Calculated properties

Task: estimate the EAM (force field) result for Cu2Al3 [P-3m1].
Answer: average volume per atom 13.7 Å3/atom

Task: estimate the r²SCAN result for Ba2Ni2Al [Immm].
Answer: crystallographic density D_x 5.260 g/cm3, average nearest-neighbor distance 2.760 Å, a-axis length 4.233 Å, lattice parameter b 6.316 Å and average distance from the Ba site to its 15 nearest neighbors 3.664 Å

Q: What does MACE-MPA-0 (machine-learned potential) give for Ti7Ni [I4/mmm]?
A: The frequency of the lowest Γ-point optical mode (negative values denote imaginary frequencies) is 56.60 cm^-1.

Q: What does HSE06+D3(BJ) give for VNb2Pt2S10 [P-3m1]?
A: The calculated band gap E_g is 0.00 eV.

Task: estimate the r2SCAN+D3(BJ) result for C28H22O2S4 [P21/c] (at 1.5 GPa).
Answer: a-axis length 10.35 Å, lattice parameter b 5.236 Å, c 20.19 Å, crystallographic density D_x 1.599 g/cm3, average nearest-neighbor distance 1.190 Å and distance from hydrogen to the closest atom in its first coordination shell 1.077 Å
In experiments on C28H22O2S4 (P21/c), a = 10.771, b = 5.514, c = 20.877 Å (single crystal, 293 K, single-crystal X-ray diffraction, on the paper's own axes).

Task: estimate the PBEsol result for cubic Laves phase HfW2.
Answer: density of states within about 0.2 eV of the Fermi energy 0.417 states/eV per atom, G_Hill 98.63 GPa, Hill Young's modulus E_H 259.9 GPa, elastic stiffness coefficient c11 351.2 GPa, elastic stiffness coefficient c12 180.3 GPa and elastic stiffness coefficient c44 108.6 GPa

Q: What does EAM (force field) give for Ti2Cu3 [I4/mmm] (+1% biaxial strain in the (001) plane, other dimensions held)?
A: The strain energy per atom is 2.041 meV atom⁻¹ and the mean in-plane stress σ_∥ (positive = tensile) is 2.251 GPa.

Q: What does PBEsol give for BaYCu2Ge2 [P-3m1]?
A: The average volume per atom is 21.4 Å3/atom.

Q: What does HSE06 give for Cs2SiH6 [Fm-3m] (+2% uniaxial strain along [001]) (remark: doubtful)?
A: The harmonic mean of the directional hole effective masses is 1.916 m_0.

Task: estimate the r²SCAN result for Zr2FeNi9 [P4/mmm].
Answer: density of states within about 0.4 eV of the Fermi energy 0.353 states/eV per atom, spin polarization ratio near the Fermi energy -47.74 % and highest spin moment of any atom 3.348 μB

Q: What does BEEF-vdW give for Ru2NiSn3 [Cmmm]?
A: The average volume per atom is 19.5 Å3/atom.

Q: What does HSE06+D3(BJ) give for SnNBr [R-3m]?
A: The calculated direct gap E_g,dir is 1.784 eV.

Q: What does HSE06+D3(BJ) give for C4H8N10O8 [P-1] (remark: doubtful)?
A: The harmonic mean of the directional hole effective masses is 6.613 m_0.

Task: estimate the r²SCAN result for Ga4NP2As [P3m1] (at 7.5 GPa).
Answer: average volume per atom 17.3 Å3/atom

Task: estimate the SevenNet-0 (machine-learned potential) result for K2CaH4 [I4/mmm].
Answer: G_Hill 13.45 GPa, Hill Young's modulus E_H 33.04 GPa, elastic stiffness coefficient c11 53.81 GPa, elastic stiffness coefficient c12 9.19 GPa, elastic stiffness coefficient c13 8.61 GPa and elastic stiffness coefficient c33 29.21 GPa

Task: estimate the rVV10 result for MoMnOsZn [F-43m].
Answer: calculated band gap E_g 0.00 eV